DFT results

| crystal | symmetry | case | method | remark | result | expt. |
|---|---|---|---|---|---|---|
| C₅H₆N₄S | P2₁, #4 | - | DFT-LDA | - | electron effective mass 5.02 m_e | - |
| ThNI | - | atomically thin sheet | PBEsol+U | - | mean 2D Young's modulus 127.7 N/m | - |
| MoP | P6₃/mmc, #194 | -1% (0001) biaxial strain | DFT-LDA | without LO-TO splitting | highest Γ-point phonon frequency 476 1/cm | unstrained MoP (P-6m2): highest zone-centre phonon = 409 cm⁻¹ (single crystal, Raman at room temperature) |
| C₆H₁₅N₃O₇ | P2₁, #4 | - | r²SCAN+D3(BJ) | - | unit-cell parameter b 5.419 Å; length of lattice vector c 12.67 Å; density ρ 1.541 g/cm3; mean nearest-neighbour distance 1.120 Å; β (conventional cell) 94.49 deg; shortest H–neighbor distance in the first coordination shell 1.023 Å | a = 7.851, b = 5.441, c = 12.806 Å (X-ray diffraction, on the paper's own axes) |
| IrGe | P63mc | - | SCAN | doubtful: it includes the strain energy of another functional's geometry | ΔEf 0.14 eV atom⁻¹ | IrGe (Pnma): formation enthalpy = -66.2 kJ/mol (by direct synthesis calorimetry) |
| CuNi₂InSb | P3m1, #156 | - | r2SCAN meta-GGA | - | density of states within about 0.2 eV of the Fermi energy 0.343 states/eV per atom; Voigt–Reuss–Hill shear modulus 52.59 GPa; aggregate Young's modulus Y (VRH) 138.6 GPa; elastic tensor component C11 210.3 GPa; elastic tensor component C12 120.4 GPa; elastic tensor component C13 69.98 GPa | - |
| SnSi₆C₃ | R3m, #160 | - | DFT-LDA | - | density of states within about 0.2 eV of the Fermi energy 0.190 states/eV per atom | - |
| CsZnP | P6̄m2, #187 | uniaxial strain ∥ [11̄00]: -2.4%, transverse dimensions constant | r²SCAN+D3(BJ) | - | directional harmonic mean hole mass ⟨1/mh*⟩⁻¹ 0.279 m_e; energy relative to the unstrained structure 5.525 meV per atom; applied uniaxial stress (σ > 0 for tension) -2.696 GPa | - |
| hexagonal BaF₂ | - | pressurized to 16 GPa | EV93 | - | directional harmonic mean hole mass ⟨1/mh*⟩⁻¹ 2.127 m_e; median energy of optical transitions 13.43 eV | - |
| Cu₂CdHfSe₄ | Aem2, #39 | - | DFT (PBEsol) | doubtful: the gap is so narrow that the bands may be crossed or inverted | theoretical bandgap energy 0.02 eV | - |
| La2Al2Pb3Ge | P3m1 | +1.6% uniaxial strain along [11-20], other dimensions held | DFT (PBEsol) | - | mean nearest-neighbour distance 2.951 Å; shortest Pb–neighbor distance in the first coordination shell 2.824 Å; longest Pb bond length in the first coordination shell 2.874 Å | - |
| Sn₃Zr₂SSe₉ | P3m1, #156 | uniaxial strain ∥ [112̄0]: +3%, transverse dimensions constant | HSE06+D3 | - | mean nearest-neighbour distance 2.667 Å; shortest Zr–neighbor distance in the first coordination shell 2.681 Å; longest Zr bond length in the first coordination shell 2.707 Å | - |
| W₂Mo₂CrC₅ | Amm2, #38 | - | r2SCAN meta-GGA | - | longest C bond length in the first coordination shell 2.201 Å | - |
| Y₃GaO | Pm3̄m, #221 | - | WC | - | ΔEf -1.52 eV atom⁻¹ | - |
| La₂Ti₂SiO₉ | C2/m, #12 | - | r2SCAN meta-GGA | - | a 17.04 Å; unit-cell parameter b 5.754 Å; length of lattice vector c 7.643 Å; density ρ 5.186 g/cm3; mean nearest-neighbour distance 1.864 Å; β (conventional cell) 111.1 deg | a = 17.029, b = 5.742, c = 7.631 Å (diffraction structure determination, on the paper's own axes) |
| SrZnO₂ | R3̄m, #166 | +2% (101̄0) biaxial strain | MACE-MPA-0 (machine-learned potential) | - | V/N 19.8 Å3/atom | unstrained SrZnO2 (Pnma): volume = 13.90 Å³/atom (diffraction) |